First-principles data

Co4NiAl5 in P4/mmm by HSEsol => calculated E_gap 0.00 eV
CaV2O6 in C2/c, (001) surface, 5.6 Å film by DFT-HSE06 => calculated E_gap 4.53 eV
Hf5Fe4Cu in P4/mmm, (101) surface, 9.1 Å film by DFT-HSE06 => calculated E_gap 0.00 eV
Y6CuSe3S2(010) surface in C2/m, slab thickness = 11.9 Å by DFT-PBEsol => calculated E_gap 0.00 eV
orthorhombic calcium titanium trioxide(001) surface, slab thickness = 5.3 Å by HSEsol => calculated E_gap 4.50 eV; vs experiment: bulk CaTiO3 (orthorhombic perovskite, Pnma): band gap = 3.62 eV (powder, 300 K, UV-vis diffuse reflectance)
cesium iron gallium fluoride CsFeGaF6 in P312, (11-20) surface, slab thickness = 8.1 Å by HISS => calculated E_gap 4.91 eV
V5Pd7 intermetallic in C2/m by TM => calculated E_gap 0.00 eV
mercury antimonide HgSb2 in I41/amd, (110) surface, slab thickness = 10.3 Å by DFT-HSE06 => calculated E_gap 0.00 eV
silver aluminum diselenide (AgAlSe2) in P42/m, (101) surface, slab thickness = 12.9 Å by HSEsol => calculated E_gap 3.40 eV; vs experiment: bulk AgAlSe2 (chalcopyrite, I-42d): band gap = 2.55 eV
InGa4AsSb4(100) surface in Imm2, slab thickness = 4.3 Å by DFT-HSE06 => calculated E_gap 1.67 eV
AuIn2 intermetallic in Fm-3m, (311) surface, slab thickness = 7.9 Å by DFT-r2SCAN => calculated E_gap 0.00 eV; vs experiment: bulk AuIn2 (Fm-3m): band gap = 0 eV (a metal, no gap)
BaAgGa3 intermetallic in I4mm by DFT-HSE06 => calculated E_gap 0.00 eV
rubidium silver tantalum sulfide Rb2AgTaS4 in Fddd by HSEsol => calculated E_gap 3.47 eV
palladium telluride Pd2Te3 in P-3m1 by HISS => calculated E_gap 0.00 eV
UCrO4 in P21/c, (001) surface, 10.7 Å film by DFT-r2SCAN (remark: doubtful) => calculated E_gap 1.01 eV
Heusler ScPd2In(110) surface in Fm-3m, slab thickness = 9.2 Å by DFT-HSE06 => calculated E_gap 0.00 eV
CsRbHg3Sn2S8 in P1 by DFT (LDA) => calculated E_gap 1.47 eV
Zr4NbN4 in I4/m, (100) surface, 14.1 Å film by DFT-HSE06 => calculated E_gap 0.00 eV
manganese boride Mn3B4 in C2/m by PBEsol+DMFT => calculated E_gap 0.00 eV; vs experiment: Mn3B4 (Immm): band gap = 0 eV (metallic, no gap)
Mg3VRh4 intermetallic in R-3m, (10-10) surface, slab thickness = 6.2 Å by DFT-HSE06 => calculated E_gap 0.00 eV
Hf2S3Te in C2/m, sheet, 3 layers by HISS+SOC => calculated E_gap 0.65 eV
InSiTe3 in P-31m by HSE06+D3 => calculated E_gap 1.05 eV
BaPd2Ga intermetallic in R-3m, (11-20) surface, slab thickness = 6.6 Å by DFT-HSE06 => calculated E_gap 0.00 eV
ZnIn2GeN4(100) surface in I-42m, slab thickness = 11.9 Å by HISS => calculated E_gap 0.69 eV
Ti2Ag intermetallic in I4/mmm, (100) surface, slab thickness = 5.8 Å by r2SCAN+D3(BJ) => calculated E_gap 0.00 eV
CoNi2Zn intermetallic in P4/mmm, (110) surface, slab thickness = 5.3 Å by DFT-r2SCAN => calculated E_gap 0.00 eV
Rb3BAs2 in C2/c, (110) surface, 13.0 Å film by PBEsol+D3 => calculated E_gap 1.25 eV
Mg2LaPd in Cmcm by DFT-HSE06 => calculated E_gap 0.00 eV
Ga2AlAsTe3 in Cm by LC-ωPBE => calculated E_gap 5.48 eV
Ba4SbS2 in Cmcm, (010) surface, 14.6 Å film by DFT-r2SCAN => calculated E_gap 0.00 eV
Zr4SnC2Se(11-20) surface in P-6m2, slab thickness = 6.8 Å by DFT-HSE06 => calculated E_gap 0.00 eV
WMo4S4Se6 in Cm, sheet, 1 layer by N12 => calculated E_gap 1.52 eV